Within PET-MAD-S 1.6 (machine-learned potential), PbCdGeSe4 (I-4, tetragonal) is found to have a cell volume per atom of 32.0 Å³ per atom.
Within DFT-LDA, ScIn2GaO6 (R3, rhombohedral) (biaxially strained by -3.6% in the (0001) plane) is found to have an energy difference ΔE with respect to the unstrained lattice of 35.11 meV atom⁻¹ and a mean in-plane stress (negative in compression) of -13.93 GPa.
SnGeO4 (I41/a, tetragonal) was studied in optB88-vdW, where its calculated minimum direct band gap equals 0.831 eV.
MgZn3Se4 (Cm, monoclinic) was studied in DFT (PBEsol), where its lowest ω_opt(Γ) (< 0 if imaginary) equals 48.41 cm^-1.
LuGa3O6 (Cm, monoclinic) was studied in HSE06@PBE, where its calculated Eg equals 4.02 eV.
Within SCAN, anatase-type zirconium oxide (biaxially strained by -1.5% in the (001) plane) is found to have a cell volume per atom of 14.2 Å³ per atom. As measured, unstrained ZrO2 (P21/c) has a volume of 11.73 Å³/atom (298 K, diffraction).
Within PET-OMat-S (machine-learned potential), HfZr2VN4 (Pmm2, orthorhombic) is found to have a ΔEf of -1.58 eV per atom.
Within DFT (PBE), Cd3Zn2O5 (R-3m, rhombohedral) (uniaxial strain ∥ [0001]: -1%) is found to have a calculated Eg of 0.00 eV. When Cd0.6Zn0.4O (alloy, Fm-3m) is measured, the optical gap is 3.0 eV (film, Transmission and reflection).
W2MoN3 (Imm2, orthorhombic) was studied in r2SCAN meta-GGA, where its maximum first-shell W–neighbour separation r_max equals 2.222 Å.
Within r2SCAN meta-GGA, ZrTiGe2Si2 (C2, monoclinic) (biaxially strained by +1% in the (001) plane) is found to have a maximum first-shell Si–neighbour separation r_max of 3.386 Å and a strain along the (001) plane normal of -0.376 %.
Zn2SeTe (P3m1) (+2% biaxial strain in the (0001) plane) was studied in rSCAN, where its calculated Eg equals 1.01 eV. As measured, unstrained ZnSe0.5Te0.5 (alloy, F-43m) has a band gap of 2.3 eV.
MgZnO2 (R-3m) (+2.4% biaxial strain in the (0001) plane) was studied in DFT (PBEsol), where its total (electronic + ionic) dielectric constant equals 19.1.
manganese monosulfide (Cmc21, orthorhombic) was studied in DFT (PBE), where its cell volume per atom equals 20.7 Å³ per atom. In experiments on MnS (F-43m), the volume is 21.95 Å³/atom (diffraction).
SnSiO3 (Amm2) was studied in DFT-LDA (remark: without LO-TO splitting), where its highest phonon wavenumber at q = 0 (without LO–TO splitting) equals 726 cm^-1.
Pt2NiAg2Cu7 (Pmm2) (+1% biaxial strain in the (001) plane) was studied in DFT-LDA, where its maximum first-shell Pt–neighbour separation r_max equals 2.700 Å and its strain along the (001) plane normal equals -1.457 %.
Within DFT (PBEsol), LuSe (F-43m) is found to have a Fermi-level density of states of 0.520 states/eV per atom, an average band velocity magnitude at EF of 5.992 10⁵ m/s and an E − E_rocksalt of 451.3 meV atom⁻¹.
Ga3O4 (Fd-3m, cubic) was studied in DFT (PBE), where its ΔEf equals -1.58 eV per atom.
Within DFT (PBEsol), rock salt aluminium nitride (under 6 GPa) is found to have a calculated Eg of 4.75 eV. In the lab, AlN (wurtzite, P63mc) at ambient pressure shows a band gap of 6.2 eV (300 K, direct).
Within DFT (PBE), GaIn3PAs3 (Amm2) is found to have a calculated density of 5.089 g/cm3, an average nearest-neighbour interatomic distance of 2.543 Å, a length of lattice vector a of 4.254 Å, a cell length b of 8.519 Å, a cell length c of 12.06 Å and a mean bond length between the Ga site and its 4 nearest neighbours of 2.527 Å.
AgAu2Sn (Pmm2, orthorhombic) was studied in r2SCAN meta-GGA, where its cell volume per atom equals 19.0 Å³ per atom.
NbAl5 (P6322, hexagonal) (uniaxial strain ∥ [0001]: +0.8%) was studied in DFT (PBE), where its ⟨ε⊥⟩ equals -0.277 %.
Ge5Si3 (R3m) (+2.25% uniaxial strain along [0001]) was studied in DFT-LDA, where its cell volume per atom equals 21.9 Å³ per atom.
Within DFT (PBEsol), IrPt (Cmmm, orthorhombic) is found to have a ΔEf of 0.23 eV per atom.
Within DFT-LDA, LaYSc2O6 (R32, rhombohedral) (remark: doubtful: it includes the strain energy of another functional's geometry) is found to have a ΔEf of -3.87 eV per atom.
rock salt silver monochloride (+3% biaxial strain in (110), no Poisson relaxation) was studied in DFT (PBE) (remark: without LO-TO splitting), where its highest phonon wavenumber at q = 0 (without LO–TO splitting) equals 73 cm^-1. In experiments on unstrained AgCl (Fm-3m), the highest zone-centre phonon is 119 cm⁻¹ (25 K, far-infrared reflection).
AgAuBr2 (P3m1, trigonal) was studied in PBE+D3(BJ), where its length of lattice vector a equals 4.210 Å, its cell length c equals 13.75 Å, its calculated density equals 7.314 g/cm3 and its average nearest-neighbour interatomic distance equals 2.755 Å.
Within MACE-MPA-0 (machine-learned potential), MnCoPdNi (Pmmm, orthorhombic) (biaxially strained by -0.5% in the (001) plane) is found to have a cell volume per atom of 12.8 Å³ per atom.
Within MACE-MPA-0+D3(BJ) (machine-learned potential), Mg2TiGeO6 (R3, rhombohedral) (uniaxial strain ∥ [0001]: +0.5%) is found to have a cell volume per atom of 10.1 Å³ per atom.
Within DFT (PBEsol), Ga6SbAs5 (P3m1) (+3% biaxial strain in the (11-20) plane) is found to have a length of lattice vector a of 4.138 Å, a cell length c of 20.72 Å, a calculated density of 5.065 g/cm3, an average nearest-neighbour interatomic distance of 2.509 Å, a shortest bond length from Sb to its first coordination sphere of 2.596 Å and a maximum first-shell Sb–neighbour separation r_max of 2.719 Å.
Ni2NBr (P-6m2, hexagonal) was studied in DFT (PBEsol), where its cell volume per atom equals 12.1 Å³ per atom.
Sr2ScTaO6 (Amm2, orthorhombic) was studied in DFT (PBEsol) (remark: doubtful), where its me* equals 0.45 mₑ.
HfNbN2 (P-6m2) (+0.5% biaxial strain in the (0001) plane) was studied in DFT (PBE), where its electronic density of states near the Fermi level (within about 0.2 eV) equals 0.366 states/eV per atom, its average band velocity magnitude at EF equals 4.426 10⁵ m/s, its energy difference ΔE with respect to the unstrained lattice equals 1.085 meV atom⁻¹ and its mean in-plane stress (negative in compression) equals 3.044 GPa.